With vdW-DF-C09, we obtain for MgCuO2 in No. 38 (remark: doubtful: it includes the strain energy of another functional's geometry) a heat of formation of -1.64 eV per atom.

Calculations on La3FeAl2O9 in No. 123 (P = 4 GPa) with PBEsol yield a cell parameter a of 3.763 Å, a unit cell dimension c of 11.34 Å, a ρ of 6.935 g/cm3, a ⟨d_NN⟩ of 2.034 Å, a shortest bond length from Al to its first coordination sphere of 1.869 Å and a first-shell Al bond distance (max.) of 1.881 Å.

With MACE-MPA-0 (machine-learned potential), we obtain for Ca2FeO2Cl2 in I4/mmm an average volume per atom of 16.8 Å3/atom.

With TPSS, we obtain for W7Mo in Pm-3 a density of states within about 0.2 eV of the Fermi energy of 0.320 states/eV per atom.

Calculations on rock-salt InAs in Fm-3m (+0.8% biaxial strain in the (111) plane) with PBEsol yield a lowest zone-center optical phonon frequency (negative if imaginary) of 117.8 cm⁻¹.

With WC, we obtain for In3NAs2 in No. 44 (+1% biaxial strain parallel to (001)) a strain energy per atom of 1.153 meV atom⁻¹ and an average of the two in-plane principal stresses (tension taken as positive) of 0.780 GPa.

Calculations on layered perovskite Sr2MoO4 with PBE yield an average volume per atom of 14.5 Å3/atom.

Calculations on BeCd3Zn2S6 in P3m1 with LDA yield an effective mass of electrons of 0.16 m0.

With PBEsol, we obtain for Ni2GaBi in No. 26 a cell parameter a of 3.699 Å, a lattice parameter b of 6.007 Å, a unit cell dimension c of 5.713 Å, a ρ of 10.36 g/cm3, a ⟨d_NN⟩ of 2.448 Å and a shortest bond length from Bi to its first coordination sphere of 2.617 Å.

With PET-OMat-S (machine-learned potential), we obtain for Na9Sn4 in No. 63 a heat of formation of -0.19 eV per atom.

Calculations on TiNbRu4Al2 in No. 123 (+1% biaxial strain parallel to (001)) with PET-OMAD-S (machine-learned potential) yield a strain energy per atom of 3.611 meV atom⁻¹ and an average of the two in-plane principal stresses (tension taken as positive) of 4.071 GPa.

With PBE, we obtain for TiCoIrAl in Pmmm (-2% biaxial strain in the (010) plane) a density of states within about 0.2 eV of the Fermi energy of 0.656 states/eV per atom, an average Fermi velocity of 3.215 10⁵ m/s and an average of the two in-plane principal stresses (tension taken as positive) of -7.396 GPa.

With PBE+D3, we obtain for Mg3Al2O6 in R3m a computed VBM–CBM gap of 3.51 eV.

With GFN1-xTB (tight binding), we obtain for CSi7 in No. 38 a density of states within about 0.2 eV of the Fermi energy of 0.129 states/eV per atom.

Calculations on Ta3N5 in Imm2 (+3% biaxial strain in the (001) plane, other dimensions held) with r2SCAN yield an effective mass of electrons of 1.59 m0.

Calculations on B2 AlRu in No. 221 with PBE yield a density of states within about 0.2 eV of the Fermi energy of 0.821 states/eV per atom and an average Fermi velocity of 5.394 10⁵ m/s.

Calculations on In2BSbAs2 in No. 44 (-0.75% biaxial strain parallel to (001)) with PBEsol yield a first-shell B bond distance (max.) of 2.071 Å and a lattice strain perpendicular to the (001) planes of 0.662 %.

Calculations on PtPdNi2 in No. 160 with PBE yield a density of states within about 0.2 eV of the Fermi energy of 1.516 states/eV per atom, an average Fermi velocity of 2.761 10⁵ m/s, a spin polarisation of the electronic states near the Fermi level of -65.25 % and a maximum local spin moment of 0.797 μB.

With PET-MAD-S 1.6 (machine-learned potential), we obtain for La2NP in No. 166 a bulk modulus B of 95 GPa.

With RPBE, we obtain for GaAlSb2 in P-4m2 (-1% biaxial strain in the (001) plane) an average volume per atom of 30.9 Å3/atom.

With MACE-MPA-0 (machine-learned potential), we obtain for LuGaO3 in No. 12 (remark: without LO-TO splitting) an ω_max(Γ) of 683 cm⁻¹.

Calculations on Ba2YInSe5 in Cmc21 (+4.5% biaxial strain in the (001) plane, other dimensions held) with PBEsol (remark: doubtful: two programs disagree under PBEsol) yield a strain energy per atom of 28.98 meV atom⁻¹.

With GW (G0W0@PBE), we obtain for CdI2-type MgBr2 in P-3m1 a computed E_g^dir of 6.399 eV. In experiments on it, the band gap is 8.2 eV.

With HSE06@PBE, we obtain for AlNbO4 in No. 44 (+2% biaxial strain parallel to (001)) a computed E_g^dir of 5.719 eV.

With PBE, we obtain for cubic perovskite RbZnF3 in Pm-3m (+1.5% biaxial strain in the (111) plane, other dimensions held) a strain energy per atom of 3.152 meV atom⁻¹ and an average of the two in-plane principal stresses (tension taken as positive) of 2.224 GPa.

With LDA, we obtain for Hf2Zn in No. 139 (remark: without LO-TO splitting) an ω_max(Γ) of 171 cm⁻¹.

Calculations on YGa2Al3N6 in No. 156 ((11-20)-plane biaxial strain: +3%, cell clamped out of plane) with HSE06@PBE yield a computed E_g^dir of 2.806 eV.

With PET-OMAD-S (machine-learned potential), we obtain for ordered CsCl0.5Br0.5 in No. 123 an average volume per atom of 35.8 Å3/atom.

Calculations on HfSSe in No. 164 with optB88-vdW yield a lowest zone-center optical phonon frequency (negative if imaginary) of -28.91 cm⁻¹.

Calculations on Ru4Pd3 in No. 146 (P = 10 GPa) with CHGNet 0.3.0 (machine-learned potential) yield an average volume per atom of 14.1 Å3/atom.

With PET-MAD-S 1.6 (machine-learned potential), we obtain for SiC in No. 156 (P = 4.5 GPa) an average volume per atom of 10.1 Å3/atom. When SiC (24-layer polytype, R3m) at ambient pressure is measured, the volume is 10.37 Å³/atom (diffraction).

With PBEsol, we obtain for Pb2SbBr in No. 156 (cell parameters taken from Pb2SbI) a lowest zone-center optical phonon frequency (negative if imaginary) of 43.51 cm⁻¹.